Computed values

At the HSE06 level, hexagonal Zn2Lu (P6/mmm, No. 191) shows a density of states within about 0.2 eV of the Fermi energy of 0.487 states/eV per atom and a mean Fermi velocity ⟨v_F⟩ of 7.075 10⁵ m/s.

At the rMS-RPBEl level, hexagonal Pt2Nb3 (P63/mmc, No. 194) (on the lattice of Mo3Pt2) shows a density of states within about 0.2 eV of the Fermi energy of 0.763 states/eV per atom.

At the r2SCAN level, rhombohedral ScCaS2 (R-3m, No. 166) shows a density of states within about 0.2 eV of the Fermi energy of 0.418 states/eV per atom, a mean Fermi velocity ⟨v_F⟩ of 5.190 10⁵ m/s, an isotropic shear modulus μ (Hill approximation) of 57.09 GPa, a Young's modulus E in the Hill approximation of 138.9 GPa, a C11 of 152.5 GPa and a C12 of 38.31 GPa.

According to r2SCAN, trigonal ZnPt2Ge2 (P-3m1, No. 164) has a density of states within about 0.2 eV of the Fermi energy of 0.392 states/eV per atom.

At the revTPSS level, hexagonal PtCoSi (P63/mmc, No. 194) shows a density of states within about 0.2 eV of the Fermi energy of 0.563 states/eV per atom.

According to PBEsol, tetragonal PtCo3Fe4 (I4/mmm, No. 139) has a density of states within about 0.2 eV of the Fermi energy of 0.847 states/eV per atom, a spin polarization around the Fermi energy of -63.47 %, a maximum site-projected spin moment of 2.717 Bohr magnetons, a MAE per atom (> 0 for easy axis) of 0.202 meV per atom, a magneto-crystalline anisotropy energy (MAE) per volume (positive values favour an easy axis) of 2.781 MJ/m³ and a μ_orb of the most magnetic element of 0.059 Bohr magnetons.

According to HSE06, tetragonal AlZn4Hf5 (P4/mmm, No. 123) (remark: doubtful) has a density of states within about 0.2 eV of the Fermi energy of 0.310 states/eV per atom.

According to PBEsol, orthorhombic Ga4CuIrBa2 (Amm2, No. 38) has a density of states within about 0.2 eV of the Fermi energy of 0.561 states/eV per atom.

At the PBEsol level, cubic Ti2Ta (Fd-3m, No. 227) shows a density of states within about 0.2 eV of the Fermi energy of 1.817 states/eV per atom, a spin polarization around the Fermi energy of 6.07 %, an isotropic shear modulus μ (Hill approximation) of 8.84 GPa, a Young's modulus E in the Hill approximation of 25.97 GPa, a C11 of 172.4 GPa and a C12 of 119.9 GPa.

According to LDA, Sc5Co4Sn (P4/mmm) has a density of states within about 0.2 eV of the Fermi energy of 0.558 states/eV per atom, an isotropic shear modulus μ (Hill approximation) of 52.34 GPa, a Young's modulus E in the Hill approximation of 137.4 GPa, a C11 of 218.5 GPa, a C12 of 70.38 GPa and a C13 of 80.71 GPa.

According to HSE06, hexagonal GaPdSc (P63/mmc, No. 194) has a density of states within about 0.2 eV of the Fermi energy of 0.296 states/eV per atom.

At the PBEsol level, orthorhombic C3Si5 (Pmm2, No. 25) shows a density of states within about 0.2 eV of the Fermi energy of 0.257 states/eV per atom.

At the PBEsol level, monoclinic BiSc4TeSeS (P2/m, No. 10) shows a density of states within about 0.2 eV of the Fermi energy of 0.480 states/eV per atom.

At the PBEsol+D3(BJ) level, CeGa (Pm-3m) shows a density of states within about 0.2 eV of the Fermi energy of 3.336 states/eV per atom, a mean Fermi velocity ⟨v_F⟩ of 1.110 10⁵ m/s, a spin polarization around the Fermi energy of 69.25 %, a maximum site-projected spin moment of 0.547 Bohr magnetons and a relative energy E_rel (reference: Cmcm structure) of -12.58 meV per atom.

According to HSE06, tetragonal PdHf (P4/nmm, No. 129) has a density of states within about 0.2 eV of the Fermi energy of 0.517 states/eV per atom and a mean Fermi velocity ⟨v_F⟩ of 3.160 10⁵ m/s.

According to LDA, CoNi4 (I4/mmm) has a density of states within about 0.2 eV of the Fermi energy of 1.301 states/eV per atom, a spin polarization around the Fermi energy of -73.50 %, a maximum site-projected spin moment of 1.621 Bohr magnetons and a μ_orb of the most magnetic element of 0.077 Bohr magnetons.

According to rVV10, cubic SnMn3 (Fm-3m, No. 225) (-4.5% uniaxial strain along [001], other dimensions held) (remark: not the ground state; doubtful) has a density of states within about 0.2 eV of the Fermi energy of 0.715 states/eV per atom, a mean Fermi velocity ⟨v_F⟩ of 1.834 10⁵ m/s, a spin polarization around the Fermi energy of 93.45 %, a maximum site-projected spin moment of 2.836 Bohr magnetons, a MAE per atom (> 0 for easy axis) of -0.025 meV per atom and a magneto-crystalline anisotropy energy (MAE) per volume (positive values favour an easy axis) of -0.308 MJ/m³. In the lab, unstrained SnMn3 (hexagonal, AB-stacked breathing kagome, P63/mmc) shows an ordered moment of 3 μB (for Mn, neutron diffraction).

According to HSE06, La4Ge2SSe (Cmmm) (at 0.5 GPa) has a density of states within about 0.2 eV of the Fermi energy of 0.169 states/eV per atom.

At the PBEsol level, rhombohedral Cu6Rh (R-3m, No. 166) shows a density of states within about 0.2 eV of the Fermi energy of 0.374 states/eV per atom.

At the HSE06+D3(BJ) level, trigonal TaVCS2 (P3m1, No. 156) shows a density of states within about 0.2 eV of the Fermi energy of 0.229 states/eV per atom, an isotropic shear modulus μ (Hill approximation) of 70.89 GPa, a Young's modulus E in the Hill approximation of 172.2 GPa, a C11 of 324.4 GPa, a C12 of 70.57 GPa and a C13 of 26.64 GPa.

According to PBEsol, Ca4Ag3Ge (R-3m) (-1.6% uniaxial strain along [11-20]) has a density of states within about 0.2 eV of the Fermi energy of 0.423 states/eV per atom, a strain energy of 1.331 meV per atom and a uniaxial stress (tension positive) of -1.090 GPa.

According to r2SCAN, NpPt (Cmcm) has a density of states within about 0.2 eV of the Fermi energy of 0.933 states/eV per atom, a mean Fermi velocity ⟨v_F⟩ of 3.764 10⁵ m/s, a spin polarization around the Fermi energy of 36.92 % and a maximum site-projected spin moment of 3.670 Bohr magnetons.

According to revTPSS, orthorhombic AuNi2ZrHf (Cmmm, No. 65) (+2% biaxial strain in the (001) plane) (remark: doubtful) has a density of states within about 0.2 eV of the Fermi energy of 0.606 states/eV per atom.

According to PBEsol, orthorhombic Pd2Co (Cmcm, No. 63) has a density of states within about 0.2 eV of the Fermi energy of 1.101 states/eV per atom, a spin polarization around the Fermi energy of -70.58 %, an isotropic shear modulus μ (Hill approximation) of 84.89 GPa, a Young's modulus E in the Hill approximation of 224.1 GPa, a maximum site-projected spin moment of 2.037 Bohr magnetons and a Poisson's ratio (Voigt–Reuss–Hill average) of 0.320.